Simulation summary

r2SCAN meta-GGA predicts that a free-standing 2D crystal of Hf1 S1 Se3 Sn1 (on the lattice of TiSnSSe3) has a ⟨d_NN⟩ of 2.607 angstrom, a thickness excluding van der Waals radii of 3.212 angstrom and a ⟨d_NN⟩ (Hf site, 6-fold coordination) of 2.628 angstrom.
r²SCAN+D3(BJ) predicts that titanium(IV) selenide (TiSe2) (P63mc) (+1.6% biaxial strain in the (0001) plane, other dimensions held) has a computed E_g of 0.00 eV. Experiment gives unstrained TiSe2 (1T, normal (undistorted) phase, P-3m1) a band gap of 0.08 eV (single crystal, ARPES).